DFT results

When the point defect As_S in PbCdSTe (space group R3m, #160) (x_As = 25%) is calculated with DFT-PBE, the unit-cell parameter a is 4.265 Å, the unit cell dimension c is 21.16 Å, the mean dopant–neighbour distance over the 6 closest atoms is 2.925 Å and the change in cell volume per atom is 0.392 %.

When the point defect O_N (next to 4 Al) in ordered Ga0.5Al0.5N (space group P3m1, #156) (x_O = 6.25%) is calculated with DFT-PBEsol, the calculated largest gap near EF is 2.293 eV and the calculated occupied-unoccupied gap is 0.000 eV.

We ran DFT-PBEsol on Ta4Nb2CN2 (space group C2) and found that its density of electronic states g(E) within roughly 0.4 eV on either side of the Fermi level is 0.341 states/eV per atom.

When a (100)-oriented surface of Ga3PAs2 (space group Imm2, #44) (7.9 Å slab) is calculated with HSE06@PBE, the calculated Eg^dir is 1.924 eV.

We ran DFT-PBE on a (010)-oriented surface of titanium dioxide (TiO2) (space group Pnma, #62) (7.5 Å slab) and found that its nearest-neighbor distance averaged over all atoms is 1.823 Å, its slab thickness between the outermost nuclei is 6.068 Å and its shortest interatomic distance is 1.817 Å.

We ran DFT-PBEsol on the point defect Si_B in calcite-type aluminum orthoborate (1 out of 8) and found that its net spin magnetization integrated over the cell is 1 Bohr magnetons and its largest local magnetic moment (spin contribution) is 0.312 Bohr magnetons.

We ran Stillinger-Weber (force field) on a (010)-oriented surface of ordered ZnS0.5Se0.5 (space group Pmc2_1, #26) (6.7 Å slab) and found that its surface energy per unit area is 0.9 J/m².

In the lab, NaCl (Fm-3m) shows a surface energy of 0.3 J/m² (in air, splitting). We ran DFT-PBE on a (110)-oriented surface of rock-salt sodium chloride (4.0 Å slab) (remark: doubtful: it includes the strain energy of another functional's geometry) and found that its surface energy per unit area is 0.3 J/m².

When the neutral point defect Vac_Ti in TiTaAl6 (space group Cmmm, #65) (relative to the pure elements, supercell of 32 atoms) is calculated with PET-OMAD-S (machine-learned potential), the E_form is 2.3 eV.

When the neutral point defect Vac_Y in yttrium indium oxide (YInO3) (space group R32, #155) (relative to the pure elements, supercell of 30 atoms) is calculated with DFT-PBEsol, the E_form is 13.5 eV.

We ran DFT-HSE06 on an isolated sheet of ordered GaTe0.375Se0.125S0.5 (remark: doubtful: it includes the strain energy of another functional's geometry) and found that its mixing enthalpy ΔH_mix with respect to Ga2SeS and Ga2TeS in the same 2D structure is 3.390 meV atom⁻¹.

When the (100) surface of MnP-type IrSi (space group Pnma) (13.9 Å film) is calculated with DFT-PBE, the nearest-neighbor distance averaged over all atoms is 2.399 Å, the slab thickness between the outermost nuclei is 12.82 Å and the shortest interatomic distance is 2.362 Å.

When an isolated sheet of ordered Sb2Se1.5Te1.5 is calculated with DFT-HSE06 (remark: doubtful), the CBM depth below vacuum is 4.3 eV.

We ran PBE+D3(BJ) on an isolated sheet of ordered PtSSe0.5Te0.5 (space group P3m1, #156) (2-layer) (remark: doubtful) and found that its density of electronic states g(E) within roughly 0.2 eV on either side of the Fermi level is 0.172 states/eV per atom.

We ran TPSS on TiMoN2 (space group Pmm2, #25) and found that its density of electronic states g(E) within roughly 0.4 eV on either side of the Fermi level is 0.133 states/eV per atom.

We ran DFT (LDA) on a neutral Li interstitial in NbW3S8 (space group Pmm2) (24-atom cell, from the pure elements) (remark: doubtful: it includes the strain energy of another functional's geometry) and found that its E_form is -2.1 eV.

We ran WC on TaNb3O10 (space group P1) and found that its calculated bandgap is 2.6 eV.

Experimentally, MgSiP2 (I-42d) has a band gap of 2.34 eV (chalcopyrite, UV-vis-NIR transmittance). We ran GLLB-SC on chalcopyrite magnesium silicon phosphide (space group I-42d, #122) and found that its calculated bandgap is 2.5 eV.

When Si substituting for Al (site 3 of 4) in Al4TeSeS2 (space group P3m1) (1 in 16) is calculated with DFT-HSE06, the calculated largest gap near EF is 0.394 eV and the calculated occupied-unoccupied gap is 0.000 eV.

When ordered ZnSe0.4Te0.6 (space group Cm, #8) is calculated with DFT-PBE, the unit-cell parameter a is 7.351 Å, the b-axis lattice constant is 4.245 Å and the unit cell dimension c is 17.45 Å.

When the neutral point defect Vac_Sc in ScCu2N2I (space group P-6m2, #187) (cell size N_atoms = 24) is calculated with rev-vdW-DF2 (remark: doubtful: a reported test of magnetic order or of stability may not show what is said of it), the density of electronic states g(E) within roughly 0.4 eV on either side of the Fermi level is 0.548 states/eV per atom.

We ran DFT (LDA) on the (010) surface of HfZrO4 (space group P21/m) (3.6 Å film) and found that its ionisation energy is 6.5 eV.

When the (11-20) surface of CsICl2 (space group R-3m) (15.0 Å film) is calculated with PBE+D3(BJ), the ionisation energy is 5.6 eV.

We ran DFT-PBEsol on an isolated sheet of ordered Ga0.5Al0.5Te (in-plane strain εxx = εyy = -0.8%) (remark: doubtful) and found that its ionisation energy is 5.4 eV.